{"compound": "rock-salt vanadium carbide", "space_group": "Fm-3m", "method": "phonons alone in PBEsol, at 300 K", "electron mean free path at room temperature [nm]": 2.3}
{"compound": "Bi5AgTe8", "space_group": "C2/m", "method": "r2SCAN+rVV10", "magnetic moment [μB/atom]": 0.00}
{"compound": "Sn2RhBaSb", "space_group": "I4mm", "method": "GGA-PBEsol", "ΔEf [eV atom⁻¹]": -0.70}
{"compound": "beta-PbLi", "space_group": "Pm-3m", "method": "PBEsol with the coupling to phonons", "γ [mJ/(mol K²)]": 2.89}
{"compound": "Bi4Li2Na3", "space_group": "I4/mmm", "method": "GGA-PBE", "ΔEf [eV atom⁻¹]": -0.36}
{"compound": "KNH2 (potassium amide)", "space_group": "P21/m", "method": "r2SCAN+rVV10", "ρ [g cm⁻³]": 1.80, "energy above the lowest-energy combination of other phases [meV/atom]": -104, "crystal binding energy relative to isolated atoms [eV atom⁻¹]": 3.05, "expt.": "density 1.64 g/cm³ (298 K)"}
{"compound": "LaScS3", "space_group": "Pnma", "system": "temperature: 300", "method": "Boltzmann equation in PET-MAD, on a structure that the potential relaxed and DFT didn't", "average phonon thermal conductivity at room temperature from Boltzmann transport with an ML potential [W/mK]": 2.95, "lattice thermal conductivity along the most conductive direction at room temperature from the Boltzmann transport equation with a machine-learned potential [W/mK]": 3.08, "MLIP-BTE phonon thermal conductivity at room temperature, minimised over all directions [W/mK]": 2.76, "lattice thermal conductivity anisotropy ratio κ_max/κ_min at room temperature (BTE, machine-learned potential)": 1.12, "mean phonon thermal conductivity κph at room temperature for isotopically pure material (Boltzmann transport, machine-learned force field) [W/mK]": 2.97, "avg. phonon linewidth/frequency (300 K, BTE, ML potential) [%]": 1.8}
{"compound": "RuLaH3", "space_group": "Pm-3m", "method": "r²SCAN", "atomic volume [Å³ per atom]": 10.7}
{"compound": "MoLiSbO6", "space_group": "Pbcn", "method": "r2SCAN with independent particles and HSE06's gap, at long wavelengths", "Δn(ω→0) in the IPA": 0.176, "index of refraction n(λ → ∞) at the independent-particle level": 2.28}
{"compound": "NaSbTe2", "space_group": "R-3m", "method": "r²SCAN", "high-frequency dielectric constant": 14.02, "lowest optical phonon frequency at Γ [cm⁻¹]": 59, "highest phonon frequency at Γ with the non-analytical term correction [cm⁻¹]": 176, "average frequency of the IR-active modes [cm⁻¹]": 60}
{"compound": "WNb2HTe6", "space_group": "Cm", "method": "r²SCAN", "calculated band gap [eV]": 0.00}
{"compound": "Cs2AlBS4", "space_group": "C2", "method": "r²SCAN", "high-frequency dielectric constant": 3.49}
{"compound": "CoLiKH5", "space_group": "Amm2", "method": "r²SCAN", "atomic volume [Å³ per atom]": 10.9}
{"compound": "beta-lead(II) oxide", "space_group": "Pbcm", "method": "r²SCAN", "atomic volume [Å³ per atom]": 20.5, "expt.": "volume 19.22 Å³/atom (diffraction)"}
{"compound": "Rb2BiCl3F2", "space_group": "P21/m", "method": "r2SCAN+rVV10", "ΔEf [eV atom⁻¹]": -2.25}
{"compound": "Li2GeO3 (lithium metagermanate)", "space_group": "Cmc21", "method": "HSE06", "calculated smallest direct band-gap energy Eg,dir [eV]": 5.73, "expt.": "optical gap 6.0 eV"}